Computed values

monoclinic Ag2GeTe3 (Cc, no. 9) was studied in DFT (PBEsol), where its formation energy equals -0.02 eV/atom.

Within r2SCAN meta-GGA, hexagonal ReWMo2S8 (P-6m2, no. 187) is found to have a density of states within about 0.4 eV of the Fermi level of 0.240 states/eV per atom.

Within RPBE, a 2D sheet of Si is found to have a work function of 4.53 eV.

Within DFT (PBEsol), orthorhombic PdNiGeSi (Pmn21, no. 31) (+1.6% (001) biaxial strain) is found to have a volume of 14.1 Å³/atom.

When Ag (Fm-3m) is measured, the C44 is 46.1 GPa (fcc, 298 K), the Poisson's ratio is 0.38 (fcc), the longitudinal speed of sound is 3.6 km/s (isotropic), the transverse speed of sound is 1.61 km/s (polycrystal, 295 K) and the Debye temperature is 215 K (representative value). Within DFT (PBEsol), face-centered cubic Ag is found to have an elastic constant C44 of 52.67 GPa, a Poisson's ratio (Hill average) of 0.368, a longitudinal speed of sound in a polycrystal of 3.921 km/s, a transverse speed of sound in a polycrystal of 1.792 km/s and an elastic Debye temperature of 235.3 K.

Within rev-vdW-DF2, orthorhombic PdSeS (Pca21, no. 29) is found to have a lattice constant a of 5.683 Å, a lattice constant c of 5.774 Å, a density of 5.963 g/cm³, a mean distance to the nearest neighbour of 2.301 Å, a shortest distance from Pd to its first shell of neighbours of 2.358 Å and a longest distance from Pd to its first shell of neighbours of 2.477 Å.

rhombohedral Li4Ag2ZnGa (R3m, no. 160) was studied in MACE-MPA-0 (machine-learned potential), where its bulk modulus equals 43 GPa.

As measured, K2TeBr6 (Fm-3m) at ambient pressure has a volume of 34.47 Å³/atom (diffraction). cubic K2TeBr6 (Fm-3m, no. 225) (under 2 GPa pressure) was studied in DFT (PBE), where its volume equals 32.6 Å³/atom.

Within HSE06 hybrid DFT, tetragonal Mg2SeS (P-4m2, no. 115) is found to have a computed band gap of 3.85 eV.

trigonal Hf2WSiC4 (P3m1, no. 156) (under 4 GPa pressure) was studied in r2SCAN meta-GGA, where its change in volume equals -2.036 %.

Within CHGNet 0.3.0 (machine-learned potential), a 2D sheet of HfSnSe4 (biaxially strained in plane by -1%) is found to have an energy relative to the unstrained cell of 0.649 meV/atom and a mean in-plane stress, positive in tension of -0.274 N/m.

cubic Al4SbAs3 (P-43m, no. 215) (-0.75% (001) biaxial strain) was studied in GFN1-xTB (tight binding) (remark: without LO-TO splitting), where its highest zone-center phonon equals 365 cm-1.

tetragonal LaPd2As2 (P4/mmm, no. 123) was studied in PW91 (remark: without LO-TO splitting), where its highest zone-center phonon equals 193 cm-1.

hexagonal ScInO3 (P63/mmc, no. 194) (under 4.5 GPa pressure) was studied in DFT-LDA, where its computed band gap equals 2.17 eV.

Within optB86b-vdW, tetragonal Hf2ZrC3 (I4/mmm, no. 139) (fixed Hf2TiC3 cell) is found to have a density of states within about 0.2 eV of the Fermi level of 0.133 states/eV per atom.

polar orthorhombic ZrO2 (uniaxially strained by +0.8% along [001]) was studied in r²SCAN+rVV10 (remark: doubtful), where its electron effective mass equals 1.30 m_e.